Calculated properties

Crystal; Space group; System; measured; Method; Remark; Result
thortveitite-type magnesium pyroarsenate; -; P substitutional on O (site 2 of 3), 7.14% P doping; -; DFT-PBE; -; "unit cell dimension a 6.896 angstrom; lattice constant b 8.666 angstrom; c 4.954 angstrom; avg. dopant–NN distance (2 neighbors) 2.223 angstrom; ΔV_atom/V_atom 5.741 %"
CrNiTe2; -; (11-20) film, about 8 Å thick; -; DFT-PBE; -; "unit cell dimension a 5.743 angstrom; lattice constant b 6.956 angstrom; mean distance to the closest neighbouring atom 2.588 angstrom; height difference Δz between the highest and lowest atoms 6.298 angstrom"
molybdenum diselenide; -; ultrathin sheet; -; DFT-PBE; -; "unit cell dimension a 3.317 angstrom; mean distance to the closest neighbouring atom 2.541 angstrom; height difference Δz between the highest and lowest atoms 3.339 angstrom; average bond length from Se to its 3 closest atoms 2.541 angstrom"
CrMoCN; P3m1; -; -; DFT-PBE; doubtful; "unit cell dimension a 2.812 angstrom; c 5.439 angstrom"
In₂AlSb₃; I-4m2; -; -; DFT-PBE; -; "unit cell dimension a 4.596 angstrom; c 19.48 angstrom; calculated density 5.020 g/cm^3; mean distance to the closest neighbouring atom 2.792 angstrom; closest atom–atom distance 2.733 angstrom"
D03 TaW₃; -; -; -; DFT (LDA); -; "unit cell dimension a 6.315 angstrom; calculated density 19.32 g/cm^3; mean distance to the closest neighbouring atom 2.735 angstrom; closest atom–atom distance 2.735 angstrom"
CdZn₃O₄; P3m1; N substitutional on O (site 3 of 8), 1 of 24 replaced; -; DFT (r2SCAN); -; "unit cell dimension a 3.298 angstrom; c 21.76 angstrom; avg. dopant–NN distance (4 neighbors) 1.952 angstrom; ΔV_atom/V_atom -0.041 %"
AlIn3N4; P-43m; -; -; DFT-PBEsol; -; "unit cell dimension a 4.828 angstrom; calculated density 6.306 g/cm^3; mean distance to the closest neighbouring atom 2.007 angstrom; average bond length from In to its 4 closest atoms 2.154 angstrom"
MoSeTe; P-6m2; Br substitutional on Se, 1 of 8 replaced; -; rVV10; -; "unit cell dimension a 3.494 angstrom; c 13.64 angstrom; avg. dopant–NN distance (3 neighbors) 2.704 angstrom; ΔV_atom/V_atom 1.014 %"
cadmium metastannate; C2/m; Sb substitutional on Sn, 25% Sb doping; -; DFT-PBEsol; -; "unit cell dimension a 12.03 angstrom; lattice constant b 3.274 angstrom; c 7.450 angstrom; avg. dopant–NN distance (6 neighbors) 2.059 angstrom; ΔV_atom/V_atom 2.354 %"
Hf₂Zr₂TiN₅; R-3m; -; -; DFT-PBEsol; -; "unit cell dimension a 3.160 angstrom; c 38.66 angstrom"
Cs; Im-3m; -; a = 6.045 Å (bcc, 0 K), density 1.9 g/cm³ (at STP); DFT (r2SCAN); -; "unit cell dimension a 6.249 angstrom; calculated density 1.809 g/cm^3; mean distance to the closest neighbouring atom 5.412 angstrom; average bond length from Cs to its 8 closest atoms 5.412 angstrom"
Al₂AsP; P3m1; Zn substitutional on Al (site 5 of 6), 1 of 18 replaced; -; DFT (LDA); -; "unit cell dimension a 3.907 angstrom; c 19.27 angstrom; avg. dopant–NN distance (4 neighbors) 2.401 angstrom; ΔV_atom/V_atom -0.320 %"
ferric sulfide; R-3c; -; Fe2S3 (phase not stated): density 4.3 g/cm³ (293 K); DFT-PBE; -; "unit cell dimension a 5.852 angstrom; c 14.05 angstrom; calculated density 4.972 g/cm^3; mean distance to the closest neighbouring atom 2.257 angstrom; closest atom–atom distance 2.257 angstrom"
GaAlP₂; P-4m2; -; -; DFT-PBE; -; "unit cell dimension a 3.895 angstrom; c 5.502 angstrom; calculated density 3.155 g/cm^3; mean distance to the closest neighbouring atom 2.382 angstrom; average bond length from P to its 4 closest atoms 2.384 angstrom"
Hf2MoWFe8; P3m1; -; -; DFT-PBEsol; doubtful; "unit cell dimension a 4.705 angstrom; c 7.788 angstrom; calculated density 12.05 g/cm^3; mean distance to the closest neighbouring atom 2.459 angstrom; average bond length from Hf to its 16 closest atoms 2.799 angstrom"
bismuth selenoiodide; Pnma; S substitutional on I, 1 of 8 replaced; -; r²SCAN+D3(BJ); -; "unit cell dimension a 8.792 angstrom; lattice constant b 4.216 angstrom; c 10.60 angstrom; avg. dopant–NN distance (2 neighbors) 2.786 angstrom; ΔV_atom/V_atom -1.446 %"
TaTi3Si4; Pmmm; Al substituting for Si (site 1 of 2), 1 in 16; -; DFT-PBEsol; -; "unit cell dimension a 3.587 angstrom; lattice constant b 4.265 angstrom; c 7.594 angstrom; avg. dopant–NN distance (12 neighbors) 2.750 angstrom; ΔV_atom/V_atom 0.327 %"
SiGe; P1; C substituting for Ge (site 4 of 4), 1 in 16; -; DFT-PBEsol; -; "unit cell dimension a 3.873 angstrom; lattice constant b 6.702 angstrom; c 6.712 angstrom; avg. dopant–NN distance (4 neighbors) 2.012 angstrom; ΔV_atom/V_atom -4.215 %"
rutile-type zirconium dioxide; -; La substitutional on Zr, 1 of 8 replaced; -; DFT (r2SCAN); -; "unit cell dimension a 4.917 angstrom; c 3.340 angstrom; avg. dopant–NN distance (6 neighbors) 2.349 angstrom; ΔV_atom/V_atom 4.607 %"
PdSeS; P2₁/c; -; -; DFT-PBEsol; -; unit cell dimension a 5.676 angstrom
RhPt2; P-3m1; under +1.5% of biaxial strain in the (0001) plane ({111} on the underlying cubic axes); -; DFT-PBE; -; "unit cell dimension a 2.819 angstrom; c 6.687 angstrom"
CaPdPb; P-62m; -; a = 7.845, c = 3.883 Å (diffraction); DFT (r2SCAN); -; "unit cell dimension a 7.925 angstrom; c 3.861 angstrom"
ZrTiSi₂; Pmn2₁; Ge substitutional on Si (next to 2 Si, 3 Ti and 4 Zr), 1 of 16 replaced; -; DFT (r2SCAN); -; "unit cell dimension a 3.720 angstrom; lattice constant b 6.763 angstrom; c 5.180 angstrom; avg. dopant–NN distance (9 neighbors) 2.681 angstrom; ΔV_atom/V_atom 0.436 %"